rock-salt SmBi: theory against experiment

Formation energy: calculated: r2SCAN+rVV10 -1.194 eV/atom; r²SCAN -1.187 eV/atom | expt.: -215.9 kJ/mol, or -1.119 eV/atom (formation enthalpy, powder, 300 K, direct isoperibolic reaction calorimetry)
Bulk modulus: calculated: r2SCAN+rVV10 59 GPa; r²SCAN 57 GPa | expt.: 68 GPa (synchrotron powder XRD under pressure at room temperature)
Volume: calculated: r²SCAN 33.12 Å³/atom; r2SCAN+rVV10 32.57 Å³/atom | expt.: 32.19 Å³/atom (diffraction)